At the r2SCAN+U level, tetragonal strontium nickel tungstate shows a net spin moment of 0.00 μ_B/atom.

According to DFT (PBEsol), BHf₅Si₃ (space group P6₃/mcm) has a density of 11.12 g/cc, a decomposition energy (negative if stable) of 66 meV/atom and a DOS at the Fermi level of 0.61 per eV per atom.

According to r2SCAN+rVV10, Cs7LiPb8 (space group C2/c) has a calculated electronic band gap of 0.78 eV.

At the DFT (r2SCAN) level, Au₉RhY₅ (space group Cm) shows a room-temperature resistivity of 25.7 uOhm cm.

At the DFT (r2SCAN) level, nickel monophosphide(211) surface (space group Fm3̄m) (no spin) shows a γ_surf of 0.52 J/m².

At the r2SCAN+rVV10 level, (NO)(AsF6) (space group R3) shows a density of 3.18 g/cc, a decomposition energy (negative if stable) of 9 meV/atom and a cohesive energy per atom of 3.58 eV/atom.

According to r2SCAN+D4, TeS (space group P3221) has a calculated electronic band gap of 0.81 eV.

At the hybrid DFT (HSE06) level, O₆Pt₂Sn (space group C2/m) shows a heat of formation of -0.85 eV/atom.

At the r2SCAN with independent particles and HSE06's gap, at long wavelengths level, BiLaO₁₀Tc₂ (space group Pc) (gap: HSE06, wavelength: 589, thickness: 500) shows a static refractive index in the independent-particle approximation of 2.16 and an IPA birefringence Δn(0) in the static limit of 0.026.

According to hybrid DFT (HSE06), BeGeN₂ (space group Pna2₁) has a calculated direct band gap of 5.10 eV, a density of 4.99 g/cc and a decomposition energy (negative if stable) of -150 meV/atom. In the lab, BeGeN2 (Pmc21) shows a band gap of 4.9 eV (powder, diffuse reflectance).

At the DFT (r2SCAN) level, Cu₃Mn (space group Pm3̄m) shows a fraction of the positive contribution to thermal expansion canceled by modes with negative Grüneisen parameters at room temperature (r2SCAN) of 0.00 %, a r2SCAN full-QHA average linear CTE at room temperature of 17.4 ppm/K and a thermal mismatch stress per kelvin on silicon (r2SCAN thermal expansion) of 2.78 MPa/K.

At the DFT (r2SCAN) level, Ba₃OSn (space group Imma) shows a V/N of 32.7 Å3/atom. As measured, Ba3OSn (Pm-3m) has a volume of 32.34 Å³/atom (diffraction).

According to hybrid DFT (HSE06), TiSi2O6 (space group C2) has a calculated direct band gap of 6.18 eV.

According to DFT (r2SCAN), GaSiW (space group P4/nmm) has a net spin moment of 0.00 μ_B/atom.

At the hybrid DFT (HSE06) level, GaInO₆Te (space group P312) shows a calculated electronic band gap of 3.45 eV.

According to r2SCAN+U, Cu₇Na₃O₅ (space group P6̄2c) has a heat of formation of -0.85 eV/atom.